DFT results

| Crystal | Space group | Case | Functional | Remark | Result | experimental value |
|---|---|---|---|---|---|---|
| bismuthinite (bismuth(III) sulfide) | Pnma | shear strain of +2.4% between the [010] and [100] directions | DFT (LDA) | - | calculated energy gap 1.29 eV | unstrained Bi2S3 (Pnma): band gap = 1.3 eV (298 K) |
| Ca₃PbF₈ | Pm-3m | biaxially strained by -0.8% in the (001) plane | DFT-r2SCAN | - | strain-induced change in total energy 0.966 meV/atom; mean in-plane normal stress in the tension-positive convention -1.361 GPa | - |
| Ga₃AlBP₅ | R3m | -2.25% strain along [11-20], no Poisson relaxation | DFT-PBEsol | - | strain-induced change in total energy 5.037 meV/atom; uniaxial normal stress (compression negative) -3.965 GPa | - |
| chalcopyrite silver thiogallate | - | uniaxially strained by +1.5% along [001] | r²SCAN+D3(BJ) | - | calculated energy gap 1.60 eV | unstrained AgGaS2 (I-42d): band gap = 2.73 eV |
| ScHgGaAl | Pmmm | - | HISS | - | calculated energy gap 0.00 eV | - |
| LiCu2VSe4 | P-42m | - | DFT-r2SCAN | - | formation energy per atom -0.76 eV/atom | - |
| TiZnB | P-3m1 | - | DFT (LDA) | doubtful: it includes the strain energy of another functional's geometry | formation energy per atom -0.58 eV/atom | - |
| MgZn₇S₇Se | P3m1 | - | Hartree-Fock | - | atomic volume 22.4 Å³/atom | - |
| DyRuSi3 | I4mm | - | HSE12s | doubtful | D(E) averaged from about 0.2 eV below to about 0.2 eV above EF 0.306 states/eV per atom | - |
| CsCo₂P₂ | I4/mmm | - | DFT (LDA) | - | D(E) averaged from about 0.2 eV below to about 0.2 eV above EF 0.526 states/eV per atom | - |
| InB₃As₂Sb₂ | P-4m2 | - | AM05 | doubtful: it includes the strain energy of another functional's geometry | formation energy per atom 0.30 eV/atom | - |
| Ag₂GeSn | P4/mmm | - | MACE-MPA-0 (machine-learned potential) | - | formation energy per atom 0.13 eV/atom | - |
| MgSiPBi | I212121 | - | BEEF-vdW | - | compression modulus 47 GPa | - |
| Sr₅Se₄Te | Immm | - | PET-OMat-S+D3(BJ) (machine-learned potential) | - | G_VRH 27.07 GPa; Hill-averaged Young's modulus 66.64 GPa; polycrystalline Poisson's ratio ν (Hill average) 0.231; polycrystalline longitudinal elastic wave velocity vl 4.070 km/s; shear sound speed (polycrystalline) 2.407 km/s; Debye temperature (elastic) 251.8 K | - |
| SrCa₃Cu₂ | P4mm | - | r²SCAN+SOC | - | formation energy per atom 0.02 eV/atom | - |
| Ge3BiGaTe6 | R3m | - | r²SCAN+rVV10 | - | formation energy per atom -0.12 eV/atom | - |
| YSc₃In₂N₆ | P3m1 | - | PET-OMat-S (machine-learned potential) | without LO-TO splitting | top zone-centre optical mode 604 cm^-1 | - |
| ScZrRu₂ | Fm-3m | - | DFT-PBEsol | - | elastic stiffness coefficient c44 66.51 GPa; polycrystalline Poisson's ratio ν (Hill average) 0.303; polycrystalline longitudinal elastic wave velocity vl 5.841 km/s; shear sound speed (polycrystalline) 3.103 km/s; Debye temperature (elastic) 406.7 K | - |
| NiGe | P213 | - | DFT-HSE06 | - | atomic volume 12.7 Å³/atom | NiGe (Pnma): volume = 13.40 Å³/atom (diffraction) |
| MoNi2 | P6/mmm | - | BEEF-vdW | without LO-TO splitting | top zone-centre optical mode 301 cm^-1 | - |
| BaRaSe₂ | P4/mmm | superlattice with 1/1 periodicity | DFT-PBEsol | doubtful | effective mass of electrons 0.41 mₑ | - |
| CoNiAl₂ | Pmc2₁ | - | DFT-r2SCAN | - | theoretical density 6.019 g/cm^3; avg. NN distance rNN 2.418 Å; lattice parameter along the a axis 4.025 Å; unit-cell edge length b 4.928 Å; unit-cell parameter c 4.773 Å; average of the 11 shortest interatomic distances from the Ni site 2.530 Å | - |
| NaLuO₂ | P6₃/mmc | - | DFT-PBEsol | - | frequency of the lowest Γ-point optical mode (negative values denote imaginary frequencies) 33.13 cm^-1; one-third of the trace of the high-frequency dielectric tensor 3.730; directionally averaged long-wavelength refractive index 1.931; ne − no -0.257 | - |
| Li₆OTe₂ | P-3m1 | - | vdW-DF3-opt2 | - | atomic volume 16.2 Å³/atom | - |
| Lu₃GaSiGe₃O₁₄ | C2/m | - | SevenNet-0 (machine-learned potential) | - | atomic volume 10.5 Å³/atom | - |
| In₂SbBi | I-42d | - | DFT-PBEsol | without LO-TO splitting | top zone-centre optical mode 169 cm^-1 | - |
| Na2ZnSnSe4 | I-42m | - | DFT-r2SCAN | - | effective mass of electrons 0.21 mₑ | - |
| montroydite (HgO) | Pnma | - | DFT (LDA) | doubtful: it relaxed to a cell whose proportions differ from the given one's by over 8% | atomic volume 14.3 Å³/atom | volume = 16.07 Å³/atom (diffraction) |
| Ga₆AlSb₇ | I-4m2 | - | PET-OMat-S (machine-learned potential) | - | atomic volume 30.0 Å³/atom | - |
| Heusler NbRu₂Ga | Fm-3m | same cell size and shape as NbRu₂Al | DFT-PBEsol | doubtful | electron-phonon coupling parameter 0.076; electron mean free path at 300 K 30.19 nm | - |
| Mg3HfZr2N6 | C2/m | - | DFT-PBEsol | - | one-third of the trace of the high-frequency dielectric tensor 8.647; directionally averaged long-wavelength refractive index 2.941 | - |
| SrYGa₂ | Amm2 | - | DFT-PBEsol | - | theoretical density 4.961 g/cm^3; avg. NN distance rNN 2.866 Å; lattice parameter along the a axis 4.160 Å; unit-cell edge length b 4.350 Å; unit-cell parameter c 11.69 Å; average of the 6 shortest interatomic distances from the Y site 3.075 Å | - |